Simulation summary

| Crystal | Symmetry | Case | Theory | Remark | Result | experimental value |
|---|---|---|---|---|---|---|
| hafnium platinum sulfide (HfPtS4) | P2/m, no. 10 | -0.75% biaxial strain parallel to (100) | SevenNet-0+D3(BJ) (machine-learned potential) | - | lowest ω_opt(Γ) (< 0 if imaginary) 42.79 cm^-1 | - |
| barium titanate | Amm2, no. 38 | - | PBE+U | - | volume 13.3 Å³ per atom | volume = 12.85 Å³/atom (diffraction) |
| Au-Cu compound AuCu2 | P-3m1, no. 164 | under uniaxial strain of -2% in the [0001] direction | PW91+SOC | - | calculated band-gap energy 0.00 eV | - |
| sodium copper sulfide (Na2Cu4S3) | C2/m, no. 12 | - | r2SCAN meta-GGA | - | volume 16.3 Å³ per atom | volume = 16.50 Å³/atom (diffraction) |
| PtCu5 | Cmmm | - | DFT (PBEsol) | - | volume 12.1 Å³ per atom | - |
| barium tin oxide (BaSnO2) | P4/nmm, no. 129 | - | rev-vdW-DF2 | - | effective mass of electrons 0.87 mₑ | - |
| AlSb | F-43m | +2.4% biaxial strain in the (111) plane | RPBE | - | hole eff. mass (directional harmonic avg.) 0.175 mₑ | unstrained AlSb (F-43m): hole mass = 0.4 m_e (mean value) |
| vanadium tantalum carbide (VTaC2) | P-6m2, no. 187 | - | rSCAN | doubtful: it includes the strain energy of another functional's geometry | formation enthalpy -0.51 eV per atom | - |
| SbFeO2F2 | C2/c, no. 15 | - | r2SCAN meta-GGA | - | magnetization M 0.00 Bohr magnetons per atom | - |
| Fe3NiB2 | Cmcm | - | r2SCAN meta-GGA | - | magnetization M 1.20 Bohr magnetons per atom | - |
| barium vanadium oxide (BaV2O5) | C2, no. 5 | - | PBE+U | - | highest spin moment of any atom 1.010 μ_B | - |
| Co8GeSi7 | R3 | - | GFN1-xTB (tight binding) | - | lowest ω_opt(Γ) (< 0 if imaginary) 142.6 cm^-1 | - |
| SnSiGe2 | Cm, no. 8 | - | MACE-MPA-0 (machine-learned potential) | - | ΔE relative to the Cm ordered structure (61% unlike pairs) 9.670 meV per atom | - |
| aluminum hydride | R-3c, no. 167 | pressure: 1.5 GPa | GW (G0W0 from PBE) | - | calculated direct band gap 4.685 eV | AlH3 (R-3c) at ambient pressure: optical gap = 3.72 eV (powder, UV-vis diffuse reflectance absorption edge) |
| ZrTiO4 | P-4m2 | at 4 GPa | DFT (PBE) | doubtful | effective mass of electrons 1.04 mₑ | - |
| TaNb3As2P2 | Cm | - | HSE06 hybrid DFT | - | calculated band-gap energy 0.00 eV | - |
| copper(II) chloride | Pnnm, no. 58 | - | rev-vdW-DF2 | - | DOS within ~0.2 eV of E_F 0.395 states/eV per atom; near-E_F spin polarization -7.08 %; highest spin moment of any atom 0.433 μ_B | CuCl2 (C2/m): ordered moment = 0.5 μB (for Cu, at 2 K, by neutron diffraction, on a powder) |
| monoclinic GaAlO3 | C2/m, no. 12 | -1% biaxial strain parallel to (001) | PET-OMat-S (machine-learned potential) | - | volume 10.3 Å³ per atom | - |
| barium strontium zirconium oxide (BaSrZr2O6) | Amm2, no. 38 | under uniaxial strain of +2.4% in the [001] direction | r2SCAN meta-GGA | - | volume 14.7 Å³ per atom | - |
| bismuth niobium chloride (BiNbCl8) | C2/m, no. 12 | - | PBE+D3(BJ) | - | density 3.512 g/cm³; avg. NN distance r_NN 2.432 angstrom; a-axis lattice constant 11.54 angstrom; lattice parameter b 7.797 angstrom; lattice parameter c 8.290 angstrom; conventional unit cell angle β 132.0 ° | - |
| CsCl-type CoSi | Pm-3m | - | DFT (PBE) | - | magnetization M 0.30 Bohr magnetons per atom | - |
| lead hafnium titanium oxide (Pb3HfTi2O9) | Cmmm, no. 65 | pressure: 8 GPa | BLYP | - | volume 13.0 Å³ per atom | - |
| palladium manganese antimonide (PdMnSb) | I-4m2, no. 119 | - | DFT (PBEsol) | not the ground state | calculated band-gap energy 0.00 eV | - |
| Zn3GeO4 | Cm | at 4 GPa | PBE+D3 | - | volume 12.5 Å³ per atom | - |
| SiGe | C2/c, no. 15 | pressure: 0.5 GPa | DFT (PBEsol) | doubtful | effective mass of electrons 0.26 mₑ | - |
| lanthanum lutetium aluminum oxide (LaLuAl2O6) | I-42m, no. 121 | - | SCAN | - | calculated direct band gap 4.307 eV | - |
| Ge2N2O | Cmc21 | - | DFT (PBEsol) | - | density 4.538 g/cm³; a-axis lattice constant 9.343 angstrom; lattice parameter b 5.784 angstrom; lattice parameter c 5.126 angstrom | a = 9.312, b = 5.755, c = 5.105 Å (time-of-flight neutron diffraction, on the paper's own axes) |
| Ti-W-Co compound TiWCo6 | P4/mmm, no. 123 | biaxially strained by +2.25% in the (001) plane, cell otherwise fixed | DFT-LDA | - | DOS within ~0.2 eV of E_F 1.110 states/eV per atom | - |
| TiSiC2 | Cm, no. 8 | +0.8% biaxial strain parallel to (001) | DFT (PBE) | - | a-axis lattice constant 37.16 angstrom; lattice parameter b 3.235 angstrom; lattice parameter c 5.574 angstrom; density 3.473 g/cm³; avg. NN distance r_NN 1.938 angstrom; minimum distance from C to its nearest neighbors 1.871 angstrom | - |
| LaInGa | P-6m2 | +1.5% biaxial strain in the (10-10) plane | PBE+D4 | - | DOS within ~0.2 eV of E_F 0.553 states/eV per atom; ⟨v_F⟩ 4.958 10⁵ m/s | - |
| Cd2SeTe | R3m, no. 160 | -2% biaxial strain parallel to (0001) | PBE+D3(BJ) | - | lowest ω_opt(Γ) (< 0 if imaginary) 26.17 cm^-1 | - |
| GeSnCl4 | - | sheet | HSE03 | - | calculated band-gap energy 3.07 eV | - |